Mg2InGaI6 (space group P21/m) by r2SCAN+rVV10 => net moment 0.00 μB per atom
As4TeSe5 (space group Cm) by DFT-HSE06 => calculated band gap 0.98 eV [measured: As2Se2.5Te0.5 (alloy, amorphous): optical gap = 1.13 eV (298 K, photon energy where absorption coefficient is about 8 cm-1, optical transmission)]
rhombohedral BiInO3 (space group R3c, #161) by DFT-r2SCAN => volume 14.5 Å³ per atom [measured: BiInO3 (Pna21): volume = 13.99 Å³/atom (diffraction)]
orthorhombic Ga2S3 (space group Cmc21, #36) by r2SCAN+rVV10 (remark: or more) => hole mass in the heaviest direction 50 mₑ
monoclinic CuGaBPO6 (010) (space group Cc, #9) by DFT-r2SCAN (remark: perhaps lowered by a distortion) => surface energy 1.32 J/m²
orthorhombic Mg3CdO4 (021) (space group Cmmm, #65) by the study of adsorption in HSE06+D4 (starting from r2SCAN's structures) => adsorption energy of H by HSE06+D4 0.69 eV
cubic K2Pb2O3 (space group I213, #199) by r2SCAN+rVV10 => net moment 0.00 μB per atom
trigonal TlTiTe2 (space group P-3m1, #164) by DFT-r2SCAN => energy of formation -0.67 eV per atom
SrLa2Al3O9 (space group P4/mmm), (101) surface by DFT-r2SCAN => work function 5.33 eV
tetragonal FeAl (space group P4/mmm, #123), neutral Fe vacancy, Fe-rich by DFT-r2SCAN => defect formation energy 0.42 eV
trigonal Pt2In3 (space group P3m1, #156), temperature: 300 by self-consistent phonons (a learned potential corrected by r2SCAN, on DFT's structure as the potential relaxed it when warm) => lowest static frequency in the superlattice at 300 K by SCPH in a potential corrected to r2SCAN 28 cm⁻¹, static frequency of the softest mode that doubles the cell at 300 K by SCPH in a potential corrected to r2SCAN 37 cm⁻¹, static frequency of the lowest optical mode at Γ at 300 K by SCPH in a potential corrected to r2SCAN 28 cm⁻¹, anharmonicity σ, with zero-point motion, at 300 K by SCPH in a potential corrected to r2SCAN 0.29, volume at 300 K by SCPH in a potential corrected to r2SCAN 20.44 Å³ per atom, vibrational free energy at 300 K by SCPH in a potential corrected to r2SCAN -58.2 meV per atom
orthorhombic CuAlTe2 (space group Pmc21, #26) by DFT-HSE06 => calculated least direct gap 1.75 eV, calculated band gap with spin-orbit coupling 1.56 eV [measured: CuAlTe2 (I-42d): band gap = 2.06 eV]
ilmenite-type ZnSnO3 by DFT-HSE06 => calculated band gap 3.43 eV [measured: optical gap = 3.7 eV (at an unstated temperature, by optical absorption)]
tetragonal Pt7ZnGa4 (113) (space group P4mm, #99) by DFT-r2SCAN => surface energy 1.10 J/m²
monoclinic Rh2Ir2Si3Sb (space group P21/c, #14) by DFT-r2SCAN => net moment 0.00 μB per atom
trigonal Zn7In2Te9 (space group P3m1, #156), H interstitial by DFT-r2SCAN => binding energy of one added H atom -0.57 eV, volume that one added H atom takes up 1.4 Å³, change of the cell's net moment with one H atom added 0.00 μB